Calculated properties

ordered Hf0.5Ti0.5O2 (space group R-3m), at 20 GPa
functional: DFT (PBEsol)
length of lattice vector a: 3.419 Å
c: 16.41 Å
D_calc: 8.710 g/cm^3
⟨dNN⟩: 2.040 Å
shortest Hf nearest-neighbour distance: 2.105 Å
distance from hafnium to the furthest atom in its first coordination sphere: 2.126 Å
expt.: Hf0.5Ti0.5O2 (Pbcn) at ambient pressure: density 7.21 g/cm³

Nb3Sn2V3 (space group R32), -0.8% biaxial strain in the (0001) plane
functional: RPBE
average DOS within approximately ±0.2 eV of the Fermi level: 1.385 states/eV per atom

HfP2S6 (space group Fdd2), +0.5% biaxial strain in the (001) plane
functional: DFT (r2SCAN)
distance from sulfur to the furthest atom in its first coordination sphere: 2.032 Å
strain perpendicular to the (001) plane: -0.174 %

L10 iron platinum (space group P4/mmm)
functional: EAM (force field)
volume per atom: 12.8 Å^3/atom
expt.: volume 13.80 Å³/atom (diffraction)

Co3Ir (space group Pmm2)
functional: DFT (r2SCAN)
remark: doubtful: it includes the strain energy of another functional's geometry
enthalpy of formation: 0.02 eV atom⁻¹

Ru2Si5 (space group P4/mmm)
functional: MACE-MPA-0 (machine-learned potential)
enthalpy of formation: -0.27 eV atom⁻¹

Ca2SnSb (space group Amm2)
functional: DFT (PBE)
average DOS within approximately ±0.2 eV of the Fermi level: 0.563 states/eV per atom
average electron speed at the Fermi level: 4.783 10⁵ m/s

rock-salt calcium oxide
functional: DFT-LDA
volume per atom: 13.1 Å^3/atom
expt.: volume 13.95 Å³/atom (298 K, diffraction)